First-principles data

DFT (PBEsol) gives neutral antisite Se on the Ag sublattice in CsAgAu2Se2 [#12] (36-atom cell, from the pure elements) a defect formation energy of 1.04 eV. hybrid DFT (HSE06) gives a Mn-for-Si substitution in CdI2-type SiS2 (1 in 9) a calculated widest gap near the Fermi level of 1.835 eV, a calculated gap between filled and empty levels of 1.835 eV, a net spin moment of the cell of 3 μB and a largest spin moment on one atom of 3.390 μB. TM gives a S-for-P substitution (site 1 of 2) in TiP-type ZrP (1 in 16) (remark: doubtful: it includes the strain energy of another functional's geometry) a substitution energy of -0.33 eV. r²SCAN+D3(BJ) predicts that Sb2Te2Se [#8] has an energy of formation of -0.17 eV per atom. hybrid DFT (HSE06) gives a Rh-for-Co substitution (8-fold site) in Co3Cu2Al8 [#65] (1 in 6) a density of states within about 0.4 eV of the Fermi level of 0.241 states/eV per atom. DFT (r2SCAN) gives a neutral In-site vacancy in InNiGe [#216] (24-atom cell) a density of states within about 0.4 eV of the Fermi level of 0.471 states/eV per atom. DFT (PBEsol) gives HfTiP [#157] a density of states within about 0.4 eV of the Fermi level of 0.808 states/eV per atom. hybrid DFT (HSE06) predicts that CaMgAg2Au3 [C2] has an energy of formation of -0.44 eV per atom. MS-B86bl predicts that a Co5Pd(110) slab [#123] (7.2 Å film) has a calculated band gap of 0.00 eV. OFR2 gives neutral antisite Ta on the Hf sublattice (site 2 of 3) in Hf5Ta2C7 [#2] (28-atom cell) a density of states within about 0.4 eV of the Fermi level of 0.226 states/eV per atom. DFT (r2SCAN) gives a Hf-for-Sc substitution (8-fold site) in Sc5Ge3 [#193] (1 in 20) a density of states within about 0.4 eV of the Fermi level of 0.599 states/eV per atom. vdW-DF3-opt1 predicts that the (11-20) surface of Ti3TaIn2C2 [P3m1] (7.8 Å film) has a density of states within about 0.2 eV of the Fermi level of 0.733 states/eV per atom. DFT (PBEsol) gives Al substituting for Mg in MgRhCo2C [Pmmm] (1 in 6) a substitution energy of -0.85 eV. SG4 gives the (311) surface of CaF2 [Fm-3m] (6.5 Å film) an ionization potential of 7.93 eV. In the lab, CaF2 (Fm-3m) shows an ionisation energy of 11.96 eV (printed as work function, counted from valence band top). DFT (r2SCAN) predicts that YGaAl2 [#123] has a lattice constant a of 4.216 Å and a lattice constant c of 4.284 Å. rVV10 predicts that In2Te3 [#12] has a volume of 36.5 Å³ per atom. In the lab, In2Te3 (F-43m) shows a volume of 35.18 Å³/atom (diffraction). DFT (PBEsol) gives neutral antisite Cu on the W sublattice (site 2 of 3) in W4IrCuAl10 [#123] (32-atom cell, from the pure elements) a defect formation energy of -0.35 eV. hybrid DFT (HSE06) gives Li substituting for Ag in WPt6Ag [P4/mmm] (1 in 4) a density of states within about 0.4 eV of the Fermi level of 0.454 states/eV per atom. WC predicts that a BaAu2InSn(110) slab [#129] (7.3 Å film) has a density of states within about 0.2 eV of the Fermi level of 0.619 states/eV per atom. optPBE-vdW gives a CoPtCu4(10-10) slab [#164] (6.7 Å film) a work function of 4.94 eV. EAM (force field) gives a Ta3Mo4(0001) slab [#166] (19.5 Å film) a surface energy of 2.68 J/m². DFT (PBEsol) predicts that NaCuBrI [#156] has an energy of formation of -0.88 eV per atom. DFT (r2SCAN) gives BaMgAu2Zn2 [#164] a volume of 22.5 Å³ per atom. PET-OMAD-S+D3(BJ) (machine-learned potential) gives Ag3AuAl4S2Te6 [#1] a volume of 25.7 Å³ per atom. MACE-MPA-0 (machine-learned potential) predicts that Ta5VPt2 [#115] has an energy of formation of -0.44 eV per atom. rVV10 gives a neutral W-site vacancy (next to 2 S and 4 Se) in TaW3SSe7 [#8] (24-atom cell) (remark: doubtful: the average over energy may be far from the value at the Fermi level itself, and can even change the other way) a density of states within about 0.4 eV of the Fermi level of 0.482 states/eV per atom. optB88-vdW predicts that the (001) surface of Hf2N [Pnnm] (9.6 Å film) has a density of states within about 0.2 eV of the Fermi level of 0.651 states/eV per atom. MVS predicts that a Hf4Pd(110) slab [#139] (4.5 Å film) has a work function of 3.91 eV. PBEsol+D3 gives a sheet of Bi2In2Sb2Te9 [Cm] (2 layers) an electron affinity of 4.73 eV. r²SCAN+rVV10 predicts that La2Pd3IrSn4 [#21] has a density of states within about 0.4 eV of the Fermi level of 0.552 states/eV per atom. SCAN+rVV10 gives a neutral O-site vacancy (site 4 of 4) in WTi2IrO8 [#35] (24-atom cell, from the pure elements) (remark: doubtful: it includes the strain energy of another functional's geometry) a defect formation energy of 4.86 eV. hybrid DFT (HSE06) gives a neutral Te-site vacancy (6-fold site) in a sheet of ordered BiSbS1.5Te1.5 (20-atom cell, from the pure elements) (remark: doubtful: it includes the strain energy of another functional's geometry) a defect formation energy of 1.45 eV.